Calculated properties

* AlTi2VO8 (I-4, #82): r²SCAN (remark: doubtful: it includes the strain energy of another functional's geometry) formation energy per atom -2.97 eV/atom
* AuScZn2 (Fm-3m, #225): PBE V/N 16.6 Å³ per atom
* Sn2CdSe3 (P-3m1, #164): PBE calculated density 6.123 g/cm^3, average distance from each atom to its closest neighbor 2.961 Å, lattice parameter a 4.234 Å, length of lattice vector c 10.25 Å, mean distance d_avg of the 6 nearest atoms from the Cd site 2.905 Å
* ZnN4H8Br2 (C2/m): LDA calculated minimum vertical band gap 4.335 eV
* HfMoN2 (P-3m1), +0.8% biaxial strain in the (11-20) plane: SevenNet-l3i5 (machine-learned potential) V/N 11.3 Å³ per atom
* SbNb2AsO10 (Pm, #6), +3.6% biaxial strain in the (001) plane, other dimensions held: BLYP calculated energy band gap 0.00 eV
* PbGe7 (P3m1), +2% uniaxial strain along [0001]: PBE DOS within ~0.2 eV of E_F 0.158 states/eV per atom, elastic strain energy 3.396 meV atom⁻¹, uniaxial stress σ (positive in tension) 2.023 GPa
* Sn3C5 (P-43m): PBE (remark: doubtful) DOS within ~0.2 eV of E_F 0.176 states/eV per atom
* ScLaBiAlO6 (R3, #146), on the lattice of ScLaBiFeO6: PBEsol average distance from each atom to its closest neighbor 2.062 Å, mean distance d_avg of the 6 nearest atoms from the Al site 1.965 Å
* NbMoSe2Te2 (P-6m2, #187), +2% biaxial strain in the (0001) plane: rev-vdW-DF2 lattice parameter a 3.564 Å, length of lattice vector c 13.12 Å, calculated density 6.924 g/cm^3, average distance from each atom to its closest neighbor 2.683 Å, shortest Mo nearest-neighbour distance 2.735 Å, distance from Mo to its farthest first-shell neighbor 2.735 Å
* CaCuOS (Cmcm, #63): revTPSS (remark: doubtful: it includes the strain energy of another functional's geometry) formation energy per atom -1.36 eV/atom
* WMoTe4, freestanding sheet, -1.2% biaxial strain in its plane: PET-MAD-S 1.6 (machine-learned potential) elastic strain energy 3.049 meV atom⁻¹, average in-plane stress (tensile positive) -1.105 N/m
* CdFeTe2 (P-4m2, #115), +3% biaxial strain in the (001) plane, other dimensions held: MACE-MPA-0 (machine-learned potential) elastic strain energy 15.61 meV atom⁻¹, average in-plane stress (tensile positive) 2.450 GPa
* FeNiO4, freestanding sheet: PBEsol average distance from each atom to its closest neighbor 1.864 Å, vertical height h between the lowest and highest atoms 1.916 Å, lattice parameter a 2.790 Å, lattice parameter b 4.862 Å, mean distance d_avg of the 6 nearest atoms from the Ni site 1.873 Å
* Co2Ru3Si10 (I4/mmm, #139): SevenNet-l3i5 (machine-learned potential) (remark: doubtful: it relaxed to a cell whose proportions differ from the given one's by over 8%) lowest optical phonon frequency at Γ (imaginary shown as negative) 82.85 cm-1
* 4H-silicon carbide, at 10 GPa: PBEsol V/N 9.9 Å³ per atom; vs experiment: SiC (51-layer polytype, R3m) at ambient pressure: volume = 10.34 Å³/atom (diffraction)